First-principles data

compound, space group, experimental value, functional, result
Br4 Tl2 Zn1, #4, -, r²SCAN+rVV10, total magnetic moment per atom 0.00 μB/atom
BiNbO4, Pnna, "optical gap = 3.08 eV (at an unstated temperature, by diffuse reflectance, on a polycrystal)", DD-r²SCANH with spin-orbit coupling, computed band gap 4.62 eV
Cu1 S1 Tl1, #62, -, r2SCAN meta-GGA, total magnetic moment per atom 0.00 μB/atom
LiInSi2Se6, Cc, -, HSE06 hybrid DFT, computed E_g^dir 3.00 eV
K1 Li1 O4 W1, #173, -, DFT (PBE), density ρ 3.74 g/cc; energy above the convex hull of competing phases -23 meV atom⁻¹; crystal binding energy relative to isolated atoms 5.60 eV atom⁻¹
La2SeS2, P-3m1, -, G0W0 with the Bethe-Salpeter equation (from r²SCAN), computed binding energy of the exciton associated with the optical gap 0.16 eV
Br6 Cu2 Sn1, #12, -, r²SCAN+rVV10, energy above the convex hull of competing phases 36 meV atom⁻¹
Co1 O2, #87, -, r2SCAN meta-GGA, computed E_g^dir 0.11 eV
Ag2 Au1 Ba3 Bi3, #63, -, r2SCAN meta-GGA, total magnetic moment per atom 0.00 μB/atom
Cl1 Ga1 Te1, #58, -, DFT (PBE), computed band gap 2.20 eV
I1 Lu1 Mo1 O7, #143, -, r²SCAN+D4, density ρ 5.55 g/cc
Nb1 O3 Tl1, #46, -, HSE06 hybrid DFT, computed band gap 1.67 eV